Calculated properties

PBE0 run on MgAgCl3 (P-31m, No. 162) finished: calculated E_gap = 5.37 eV
optB88-vdW run on ZrW2MoSe3S5 (Pm, No. 6), +0.5% [100] uniaxial strain finished: calculated E_gap = 0.00 eV
PBEsol run on LaCrCl2F4 (I4/mmm, No. 139), +2% biaxial strain in (001), no Poisson relaxation finished: calculated E_gap = 1.39 eV
HSE06 run on TaRuCoGa (F-43m, No. 216), under biaxial strain of +2% in the (111) plane finished: calculated E_gap = 0.00 eV
PBEsol+U run on Mg2Zn3SeSTe3 (C2221, No. 20) finished: calculated E_gap = 1.65 eV
r2SCAN run on Ni2HgGa (P42/mmc), on the lattice of Ir2HgGa finished: calculated E_gap = 0.00 eV
B3LYP run on C4H16Cl6N2Pt (Immm, No. 71), -1.6% [100] uniaxial strain finished: calculated E_gap = 3.90 eV
LDA run on C14H4Br10 (P-1, No. 2) finished: calculated E_gap = 2.43 eV
HSE06+D3(BJ) run on ordered HfS1.25Te0.75 (P3m1, No. 156) finished: calculated E_gap = 0.00 eV
HSE06 run on KPtO6I (P312, No. 149) finished: calculated E_gap = 3.49 eV
HSE06 run on Ni2AgS4 (P2/m, No. 10), under biaxial strain of -2.4% in the (001) plane finished: calculated E_gap = 0.00 eV
PBEsol0 run on β-MgMoO4, under biaxial strain of -1.5% in the (001) plane finished: calculated E_gap = 6.02 eV; vs expt.: unstrained MgMoO4 (C2/m): band gap 4.97 eV (single crystal, optical absorption edge)
HISS run on C8H7NTe2 (P21, No. 4) finished: calculated E_gap = 1.28 eV
GLLB-SC run on Ti2SnPtS8 (P3m1), -2.4% biaxial strain in the (0001) plane finished: calculated E_gap = 0.62 eV
HISS run on Ba2Ni4Sn3Bi (P-4m2, No. 115) finished: calculated E_gap = 0.00 eV
HSE06 run on Cu2SO3 (P21/c, No. 14), under biaxial strain of +1.6% in the (010) plane finished: calculated E_gap = 3.50 eV
vdW-DF-cx run on CoPtCu5 (Cm, No. 8), under biaxial strain of -1% in the (001) plane finished: calculated E_gap = 0.00 eV
HSE06 run on YLuLa2O6 (P-3m1, No. 164) finished: calculated E_gap = 3.49 eV
DD-RSH-CAM run on Bi6TeO12 (R-3) finished: calculated E_gap = 4.00 eV
HSE06 run on Ta2CoAl3 (P63/mmc, No. 194) finished: calculated E_gap = 0.00 eV
r2SCAN+D3(BJ) run on C4N5S3 (P-1, No. 2), -1% [010] uniaxial strain finished: calculated E_gap = 0.00 eV
DD-PBE0+SOC run on CsRb3P2Br10 (Pmm2, No. 25) finished: calculated E_gap = 4.31 eV
HISS run on MnPt2Co3 (C2/m, No. 12), +0.75% [010] uniaxial strain finished: calculated E_gap = 0.00 eV
PBEsol run on LiLa2AuO2S2 (P-4m2) finished: calculated E_gap = 1.45 eV